OsSbS (P21/c): theory against experiment

Band gap
- expt.: 1.2 eV (powder, 300 K, handbook value)
- calculated, PBEsol: 1.14 eV
- calculated, vdW-DF-cx: 1.14 eV
- calculated, optB88-vdW: 0.99 eV
- calculated, mTASK: 1.47 eV
- calculated, r2SCAN: 1.34 eV
- calculated, PBE: 1.17 eV
- calculated, HSE06: 1.92 eV
- calculated, DD-RSH-CAM with spin-orbit coupling: 1.65 eV
- calculated, optPBE-vdW: 1.17 eV
- calculated, r2SCANh: 1.86 eV
- calculated, mBJ: 1.36 eV
- calculated, LDA: 1.17 eV
- calculated, B3LYP: 2.35 eV
- calculated, GW (G0W0@r2SCAN): 1.60 eV

Density
- expt.: 10.35 g/cm³ (arsenopyrite type, 298 K, X-ray density)
- calculated, vdW-DF3-opt2: 10.16 g/cm³
- calculated, PBEsol: 10.38 g/cm³
- calculated, r2SCAN: 10.21 g/cm³
- calculated, PBE: 10.04 g/cm³
- calculated, r2SCAN+rVV10: 10.3 g/cm³
- calculated, HSE06: 10.4 g/cm³